1. SnSi₃Ge₄ [R3m, No. 160]: DFT (PBE) lattice parameter a 4.070 Å, cell length c 39.99 Å
2. SnGe₅ [P3m1, No. 156], neutral germanium monovacancy (VGe) (site 5 of 5), 24-atom cell, Ge-rich: DFT (r2SCAN) defect formation energy 1.61 eV
3. NiCu [P-6m2]: DFT (PBEsol) formation energy per atom 0.03 eV/atom
4. BiSbCr₂O₆ [R3, No. 146]: PBE+U largest on-site spin moment 3.003 μ_B
5. double perovskite CuSr₂TeO₆: DFT (PBEsol) largest on-site spin moment 0.590 μ_B; vs experiment: ordered moment = 0.69 μB (tetragonal double perovskite, powder, for Cu, 1.5 K, neutron diffraction)
6. Zn₅S₄Te [I4̄m2, No. 119]: DFT (PBE) formation energy per atom -0.70 eV/atom
7. MoWS₄ [R3m, No. 160], neutral fluorine in an interstitial position (Fᵢ), 24-atom cell: PBE+D3(BJ) maximum change in position of a host atom 0.221 Å
8. Cd₂SSe [R3̄m, No. 166], (112̄0) surface plane, 6.0 Å film: PET-OMat-S (machine-learned potential) specific surface energy 0.58 J/m²
9. trirutile Ta₂MgO₆, (100) surface plane, 4.7 Å film: HSE06@PBE computed smallest direct gap 5.404 eV; vs experiment: Ta2MgO6 (P42/mnm): optical gap = 4.28 eV (at an unstated temperature, from the absorption edge in transmission, on a single crystal)
10. Ge2SSe, sheet: DFT (PBE) lattice parameter a 3.848 Å, b 4.310 Å, z_max − z_min of the atomic positions 2.495 Å
11. TiW2 [C2/m], (100) surface, 11.8 Å film: DFT (PBE) vacuum work function 3.72 eV
12. beta-Ag₂Te [P2₁/c, No. 14], (001) surface plane, 15.2 Å film: DFT (PBEsol) nearest-neighbor distance averaged over all atoms 2.770 Å, distance between the top and bottom atomic planes of the slab 13.03 Å, shortest interatomic distance 2.692 Å